Mg4IrPdIn2 [P-6m2], point defect V(Mg)⁰ (next to 3 In, 1 Ir, 4 Mg and 3 Pd), cell size N_atoms = 32 / r2SCAN / density of states within about 0.4 eV of the Fermi level 0.420 states/eV per atom
V3W3N4 [P4mm], point defect v(W)⁰ (site 3 of 3), pure-element reservoirs, 40-atom supercell / SevenNet-0 (machine-learned potential) / defect formation energy 0.25 eV
ScTiN [Pnma], point defect V(N)⁰, cell size N_atoms = 24 / HSE06 / density of states within about 0.4 eV of the Fermi level 0.553 states/eV per atom
BaNiO3 [P63mc], Ir substituting for Ni, 1 in 6 / r2SCAN (remark: doubtful) / net spin moment of the cell 1 μB / largest spin moment on one atom 0.595 μB
SrPS3 [P21/c] / HSE06 / lattice constant a 6.757 Å / lattice constant b 7.648 Å / lattice constant c 11.45 Å / β of the conventional cell 124.3 ° [lab value: a = 6.643, b = 7.557, c = 11.397 Å (on the paper's own axes)]
Ir3Si2 [P-3m1], (11-20) surface, 7.9 Å film / LDA / work function 5.18 eV
CrZrCN [R3m], point defect V(Zr)⁰, pure-element reservoirs, 28-atom supercell / r2SCAN+rVV10 (remark: not the ground state; doubtful: it includes the strain energy of another functional's geometry) / defect formation energy 6.91 eV
rutile SnO2 [P42/mnm], Ru substituting for Sn, 1 in 8 / LDA+U / net spin moment of the cell 2 μB / largest spin moment on one atom 1.321 μB
InAl4GaSe5S [Cm] / mBJ (remark: doubtful) / mean electron mass 0.49 electron masses
Cu4CdHgSi2O8 [Pm] / mBJ / calculated band gap 0.00 eV
ScPt2Sn [P63/mmc], point defect Zn(Sn), 1/8 substitution / r2SCAN (remark: doubtful) / substitution energy 0.28 eV
WMo2Ge4Si2 [Fmm2] / r2SCAN / lattice constant a 4.648 Å / lattice constant b 8.061 Å / lattice constant c 13.93 Å / density 9.196 g/cm³ / mean distance to the nearest neighbour 2.624 Å / shortest distance between two atoms 2.575 Å
LaRuSi2 [P21/m], (010) face, 4.1 Å slab / r2SCAN / work function 3.40 eV
Sc3S4 [Cmmm] / LDA / density of states within about 0.4 eV of the Fermi level 0.289 states/eV per atom
HfCo4Ga3 [P4/mmm] / MS2 / density of states within about 0.4 eV of the Fermi level 0.541 states/eV per atom
ZrCoSi3 [Cmmm] / HSE06 (remark: doubtful: it includes the strain energy of another functional's geometry) / energy of formation -0.61 eV per atom
In3Sn [Pm-3m], (111) face, 8.1 Å slab / r2SCAN (remark: doubtful) / density of states within about 0.2 eV of the Fermi level 0.371 states/eV per atom
Rb2AgNbSe4 [Fddd], (100) face, 6.0 Å slab / r2SCAN / ionization potential 4.08 eV
Mn2IrN [P-6m2] / r2SCAN / lattice constant a 2.651 Å / lattice constant c 6.600 Å
Na5NpO6 [C2/m], point defect V(O)⁰ (site 2 of 2), cell size N_atoms = 36 / HSE06 / calculated gap between filled and empty levels 2.005 eV / net spin moment of the cell 2 μB / largest spin moment on one atom 1.254 μB
Rh2In2Sn [P-3m1] / HSE06 / calculated band gap 0.00 eV
WMo3S4Te4 [Pmm2] / PBEsol+DMFT / largest lasting moment of a d shell in the paramagnet 0.037 μB / largest instantaneous moment of a d shell 1.758 μB
KNa4I5 [Immm] / TASK / hole mass (harmonic mean over directions) 1.147 m_e
CaRhGeSi2 [I4mm], (100) face, 8.3 Å slab / r2SCAN / work function 4.02 eV